Simulation summary

InGaPAs (Pmm2); DFT-PBEsol; computed minimum direct energy gap 0.310 eV
LaBN2 (R-3m), (10-10) biaxial strain, ε = -2.25%; hybrid DFT (HSE06); computed minimum direct energy gap 4.290 eV
CsLiZnS2 (I-4m2); SCAN; computed minimum direct energy gap 3.124 eV
Rb2Pt (Fm-3m); DFT (LDA); computed minimum direct energy gap 1.612 eV
Mg2Cd3Se3Te2 (R3m), uniaxial strain ε = -1.2% along [0001]; r²SCAN+SOC; computed minimum direct energy gap 0.648 eV
Mg2SnO4 (Pbam), same cell size and shape as Cd2SnO4; DD-r²SCANH; computed minimum direct energy gap 5.143 eV
Cu2SnTe3 (Imm2); hybrid DFT (HSE06) (remark: doubtful); computed minimum direct energy gap 0.294 eV
Ag2Cu2TiTe4 (I-42m), (001) biaxial strain, ε = +0.75%; r²SCAN0; computed minimum direct energy gap 2.613 eV; strain energy Es 0.537 meV atom⁻¹; average of the two in-plane principal stresses (tension taken as positive) 0.426 GPa
Ba2ZnSn (Fm-3m); hybrid DFT (HSE06) (remark: doubtful: the gap is so narrow that the bands may be crossed or inverted); computed minimum direct energy gap 0.394 eV
CsSbO2 (C2/c); DD-RSH-CAM; computed minimum direct energy gap 4.547 eV
TlLiMg3O4 (Cm); LAK; computed minimum direct energy gap 3.396 eV
Y3Sc2Ga2N7 (R-3m); hybrid DFT (HSE06); computed minimum direct energy gap 2.026 eV
MgAl2Se4 (P-42m); MS2; computed minimum direct energy gap 2.871 eV
alpha-cristobalite SiO2; PBEsol+D3; computed minimum direct energy gap 5.599 eV; vs lab value: SiO2 (P42/mnm): optical gap 8.75 eV (single crystal, 290 K, optical absorption threshold)
La2Sc2InN5 (R3m); HISS; computed minimum direct energy gap 1.883 eV
BaSr2CaTe4 (P2/m), (100) biaxial strain, ε = -0.5%; r²SCAN+SOC; computed minimum direct energy gap 1.749 eV
Ga3AlPAs3 (Amm2), (001) plane strained biaxially by +1.5%, remaining dimensions unchanged; hybrid DFT (HSE06); computed minimum direct energy gap 1.489 eV; strain energy Es 5.327 meV atom⁻¹; average of the two in-plane principal stresses (tension taken as positive) 2.470 GPa
In6GaAlSb8 (R3m); hybrid DFT (HSE06); computed minimum direct energy gap 0.240 eV
AgAlSe2O8 (C2/m); DD-PBE0; computed minimum direct energy gap 5.460 eV
Hf3Si4C7 (R3m), on the lattice of Ti3Si4C7; hybrid DFT (HSE06); computed minimum direct energy gap 1.550 eV
Mg2Cd3SSe4 (R3m), +1.5% biaxial strain in the (0001) plane, other dimensions held; hybrid DFT (HSE06); computed minimum direct energy gap 1.988 eV
Rb2CsKAg4S4 (C2/m), +2% biaxial strain in the (100) plane, other dimensions held; GW (G0W0 from r²SCAN); computed minimum direct energy gap 1.263 eV
LiZrRhSn (F-43m); HSE12s; computed minimum direct energy gap 2.216 eV
InAlPSb (R3m), uniaxial strain ε = -1.2% along [1-100]; hybrid DFT (HSE06); computed minimum direct energy gap 0.196 eV; strain energy Es 1.179 meV atom⁻¹; tension-positive uniaxial stress -1.117 GPa